Computed values

Formula & Symmetry & System & Functional & Remark & Heat of formation [eV atom⁻¹] & observed \\
\hline
Na2Ag4NbBiTe8 & Amm2 & - & optB86b-vdW & doubtful: it includes the strain energy of another functional's geometry & -0.12 & - \\
CrB-type nickel monoboride & - & - & MACE-MPA-0 (machine-learned potential) & - & -0.25 & formation enthalpy -46.4 kJ/mol (orthorhombic, 298 K) \\
Li$_8$In$_4$AlGaAs$_2$ & C2/m & - & MACE-MPA-0 (machine-learned potential) & - & -0.30 & - \\
BaSrTiNbO$_6$ & Pmmm & - & DFT (PBEsol) & - & -3.11 & - \\
Fe$_3$Ni$_2$Au$_3$ & P2/m & - & DFT-LDA & - & 0.16 & - \\
BaSrTiSnO$_6$ & F$\bar{4}$3m & - & MACE-MPA-0 (machine-learned potential) & - & -2.79 & - \\
Rh$_3$Ni$_2$ & C2/m & - & DFT (PBE) & - & 0.04 & - \\
C40 VSi2 & P6422 & - & MACE-MPA-0 (machine-learned potential) & - & -0.49 & formation enthalpy -112.4 kJ/mol (powder, high-temperature calorimetry) \\
Ba2H3NO6 & P-62m & - & MACE-MPA-0 (machine-learned potential) & - & -1.71 & - \\
Zr2HfSnTe8 & P2/m, monoclinic & - & PET-OMAD-S (machine-learned potential) & doubtful: it includes the strain energy of another functional's geometry & -0.65 & - \\
MnFe2Pd3Ni6 & Pm & - & PET-OMat-S (machine-learned potential) & - & -0.09 & - \\
TaVN$_2$ & P$\bar{6}$m2 & - & DFT (PBEsol) & doubtful: it includes the strain energy of another functional's geometry & -1.52 & - \\
CdHgSSe & P3m1 & - & DFT (PBEsol) & - & -0.37 & - \\
SnSi$_2$CGe$_2$ & I$\bar{4}$m2 & - & DFT (PBEsol) & - & 0.41 & - \\
Bi$_2$PCl$_2$I & Pmn2$_1$ & nanosheet, 1-layer & DFT-LDA & - & -0.54 & - \\
WCrP2 & P3m1 & - & WC & doubtful: it includes the strain energy of another functional's geometry & -0.52 & - \\
TaC & F-43m & - & PET-OMat-S (machine-learned potential) & - & -0.11 & TaC (face-centred cubic, Fm-3m): formation enthalpy -144.8 kJ/mol, or -0.7504 eV/atom \\
Ga$_2$Al$_3$InP$_4$As$_2$ & Cm & - & DFT (PBE) & doubtful: it includes the strain energy of another functional's geometry & -0.44 & - \\
ZrSnS$_2$Se$_2$ & Cm & - & PBE+D3(BJ) & - & -0.92 & - \\
Nb2Rh5Cu2Al5 & P4mm & - & DFT (PBE) & doubtful: it includes the strain energy of another functional's geometry & -0.66 & - \\
CuSe & Pmmn & - & PBE+D3 & doubtful: it includes the strain energy of another functional's geometry & -0.03 & CuSe (P63/mmc): formation enthalpy -39.5 kJ/mol (298 K) \\
Ca$_3$Ag$_3$As$_2$P & P$\bar{6}$2m & - & PBE+D3(BJ) & doubtful: it includes the strain energy of another functional's geometry & -0.83 & - \\
TiTa$_2$W$_3$ & P2/m & - & PET-OMAD-S (machine-learned potential) & - & -0.03 & - \\
Ba$_2$AgSb & Fm$\bar{3}$m & - & DFT (PBE) & - & -0.75 & - \\
CdZnV2O7 & C2 & - & DFT (r2SCAN) & doubtful: it includes the strain energy of another functional's geometry & -2.18 & - \\
tantalum pentoxide (Ta$_2$O$_5$) & Pmmn & - & DFT (PBE) & - & -2.85 & Ta2O5 (phase not stated): formation enthalpy -2040 kJ/mol, or -3.02 eV/atom (298 K) \\
antifluorite sodium telluride & - & - & DFT (PBE) & doubtful: it includes the strain energy of another functional's geometry & -0.93 & formation enthalpy -82 kcal/mol (CaF2 type, 298 K) \\
La$_3$Pb$_7$ & Cmmm & - & DFT (PBEsol) & - & -0.54 & - \\
In$_3$Ga$_2$P$_3$As$_2$ & Imm2 & - & SevenNet-0 (machine-learned potential) & - & -0.27 & - \\
3R-gallium selenide & - & - & r²SCAN+D3(BJ) & doubtful: it includes the strain energy of another functional's geometry & -0.68 & GaSe (phase not stated): formation enthalpy -158.99 kJ/mol, or -0.82391 eV/atom (298 K) \\
Co$_6$MoSi$_6$ & P6/mmm & - & DFT (PBE) & - & -0.46 & - \\
BiSbSeTe2 & C2/m & sheet, 1 layer & PBE+D3(BJ) & - & -0.16 & - \\